Computed values

Ni2BaAsP(1 0 0) slab (space group I4mm, tetragonal), t_film = 4.0 Å; PBEsol; density of states within about 0.2 eV of the Fermi energy 0.479 states/eV per atom
Nb2Zr(0 1 0) slab (space group Fmmm, orthorhombic), t_film = 14.8 Å; ADP (force field); surface energy 1.2 J/m^2
HfTaC2 (space group P4/mmm), (110) surface, 6.8 Å film; optB88-vdW (remark: doubtful: it includes the strain energy of another functional's geometry); surface energy 1.8 J/m^2
MoTiSi2, thin (100)-oriented layer, ~8 Å thick, indexed on the ordered crystal's axes, outermost Ti replaced by Zr; PBE+rVV10L; electron work function 3.9 eV
orthorhombic cesium lead bromide(0 1 0) slab (space group Pnma, orthorhombic), t_film = 9.1 Å; PBE+D3; theoretical minimum vertical band gap 3.207 eV
ordered CaGeSe1.5Te1.5 (space group Cm, monoclinic); PBEsol; a-axis lattice constant 16.28 Å; unit-cell parameter b 4.825 Å; unit-cell parameter c 7.186 Å; density 5.068 g/cm³; mean NN distance 2.737 Å; β (conventional cell) 101.1 degrees
ordered WS1.5Se0.5 (space group P-3m1, trigonal), F substitutional on S (F_S) (site 2 of 3), 5.56% F substitution; PBE (remark: doubtful); total spin moment per cell 0.436 Bohr magnetons; largest local spin magnetic moment μ_spin 0.102 Bohr magnetons
Sn2PbGeSi8 (space group Cm); PBEsol; average distance d_avg from Sn to the 4 nearest atoms 2.563 Å; average distance d_avg from Pb to the 4 nearest atoms 2.618 Å
MoTaSe4 (space group P-6m2, hexagonal), neutral Mo antisite on the Ta site (Mo_Ta), 24 atoms/cell; PBE+D3(BJ); average nearest-neighbor outward relaxation at the defect site -0.030 Å; maximum host-atom displacement 0.040 Å
WMoGeSi3 (space group Amm2), (010) surface, 4.6 Å film; PBE (remark: doubtful); density of states within about 0.2 eV of the Fermi energy 0.705 states/eV per atom
AlCuTa2 (space group Pmmm, orthorhombic); PET-MAD-S 1.6 (machine-learned potential) (remark: without LO-TO splitting); highest optical phonon frequency at Γ 349 cm^-1
AlGaO3(11-20) slab (space group R3c, rhombohedral), t_film = 9.7 Å; HSE06@PBE; valence band maximum below the vacuum level 8.4 eV
ZnGa2S4 (zinc thiogallate) (space group R-3m, rhombohedral), 2D form, 1L; r²SCAN+D3(BJ); conduction band minimum below the vacuum level 3.7 eV
MoWSe4 (space group P-3m1), As substituting for Se (site 2 of 4), 1 in 24; LDA (remark: doubtful); total spin moment per cell 0.001 Bohr magnetons; largest local spin magnetic moment μ_spin 0.000 Bohr magnetons
TiTa2Si6 (space group C222); PET-OMAD-S (machine-learned potential) (remark: without LO-TO splitting); highest optical phonon frequency at Γ 397 cm^-1
β-GaSe (space group P63/mmc), sheet, 2 layers; PBE+D4; valence band maximum below the vacuum level 5.5 eV; vs measured: GaSe (P-6m2): ionisation energy = 5.4 eV (ultraviolet photoemission in ultrahigh vacuum)
zinc-blende aluminum phosphide (space group F-43m, cubic); PBE; volume 21 Å3/atom
rock-salt zinc oxide(0 0 1) slab, t_film = 19.2 Å; vdW-DF-cx; conduction band minimum below the vacuum level 3.9 eV; vs measured: ZnO (P63mc): electron affinity = 4.2 eV (approximate)
Ba2AgSb (space group Fm-3m), (110) surface, 8.9 Å film; PBE; conduction band minimum below the vacuum level 2.8 eV
PbGe (space group F-43m, cubic); RPBE; density of states within about 0.4 eV of the Fermi energy 0.158 states/eV per atom
WGeSi(1 0 0) slab (space group Cmcm, orthorhombic), t_film = 9.2 Å; PBEsol; electron work function 4.5 eV
epsilon-Ti2N (space group P42/mnm), (100) surface, 12.3 Å film; PBEsol; density of states within about 0.2 eV of the Fermi energy 0.875 states/eV per atom
hexagonal pentatantalum trisilicide (space group P6_3/mcm, hexagonal), Mo substitutional on Ta (Mo_Ta) (8-fold site), substituted fraction x = 1/20; RPBE (remark: doubtful: it includes the strain energy of another functional's geometry); ΔE_sub 0.0 eV
TiSi (space group Cmmm), Sc substituting for Ti, 1 in 16; PBE; a-axis lattice constant 3.669 Å; unit-cell parameter b 4.217 Å; unit-cell parameter c 3.817 Å; doped-site bond distance d_avg, averaged over the 12 nearest neighbours 2.825 Å; relative change in volume per atom 1.199 %
ordered In0.5Al0.5N(0 1 0) slab (space group Pna2_1, orthorhombic), t_film = 10.0 Å; r²SCAN; valence band maximum below the vacuum level 5.7 eV
Ta3ZrHf2N6 (space group P3m1, trigonal); r²SCAN; a-axis lattice constant 3.040 Å; unit-cell parameter c 16.67 Å
BiCoZr(1 1 0) slab (space group F-43m, cubic), t_film = 11.0 Å; PBE; valence band maximum below the vacuum level 4.0 eV
BiAgO2 (space group R-3m, rhombohedral); SevenNet-0 (machine-learned potential); highest phonon frequency at q = 0 for the cell used in the calculation 463.9 cm^-1
FeB-type hafnium monosilicide(1 0 0) slab (space group Pnma, orthorhombic), t_film = 6.9 Å; r²SCAN+rVV10; electron work function 2.9 eV
orthorhombic nickel monosilicide (space group Pnma, orthorhombic); LDA; a-axis lattice constant 5.050 Å; unit-cell parameter b 3.353 Å; unit-cell parameter c 5.472 Å; density 6.220 g/cm³; mean NN distance 2.247 Å; smallest interatomic separation 2.247 Å; vs measured: a = 5.178, b = 3.331 Å (orthorhombic Pnma, Pnma setting, powder XRD, on the paper's own axes), density = 5.86 g/cm³ (B31 (MnP type))
ordered Sn0.75Ge0.25O2 (space group P2/m, monoclinic), neutral Li interstitial (Li_i), 24-atom host supercell, chemical potentials taken from the elemental phases; SevenNet-l3i5+D3(BJ) (machine-learned potential); energy of formation -1.1 eV
Ti4CSe (space group F222, orthorhombic); SCAN; volume 16 Å3/atom